Simulation summary

tetragonal MnPt$_9$Au$_2$ (space group P4/mmm) was studied in PET-OMat-S (machine-learned potential), where its bulk modulus equals 194 GPa.
Within rev-vdW-DF2, hexagonal ordered GaSe$_{0.75}$S$_{0.25}$ (space group P6$_3$mc) is found to have a theoretical energy gap of 0.82 eV.
Within HSE06, CrB-type zirconium monosilicide (uniaxial strain ∥ [001]: -3%) is found to have a volume per atom of 17.2 Å³/atom. As measured, unstrained ZrSi (Cmcm) has a volume of 17.49 Å³/atom (diffraction).
Within rSCAN, orthorhombic ordered CaAl$_{1.5}$Ga$_{2.5}$ (space group Amm2) ((010) biaxial strain, ε = +3%) is found to have a density of states within about 0.2 eV of the Fermi energy of 0.211 states/eV per atom.
triclinic C$_{20}$H$_{16}$Br$_2$ (space group P$\bar{1}$) ((001) in-plane biaxial strain of +1.6%, no out-of-plane cell relaxation) was studied in r2SCAN+rVV10, where its elastic strain energy equals 0.336 meV per atom and its mean in-plane stress σ$_∥$ (positive = tensile) equals 0.330 GPa.
monoclinic AlGaNb$_2$O$_8$ (space group Cm) (uniaxial strain ∥ [001]: -0.5%) was studied in r²SCAN (remark: doubtful), where its harmonic mean of the directional hole effective masses equals 2.648 mₑ.
Within PBEsol, monoclinic B$_4$SbAsP$_2$ (space group Pm) (+3% [010]/[001] shear strain) (remark: doubtful: the gap is so narrow that the bands may be inverted) is found to have a m$_e$* of 0.31 mₑ.
orthorhombic KCNS (uniaxial strain ∥ [100]: +2%) was studied in PBEsol, where its low-frequency dielectric constant equals 6.3. Experimentally, unstrained KCNS (Pbcm) has a static permittivity of 7.9 (295 K, dielectric measurement at 2 MHz).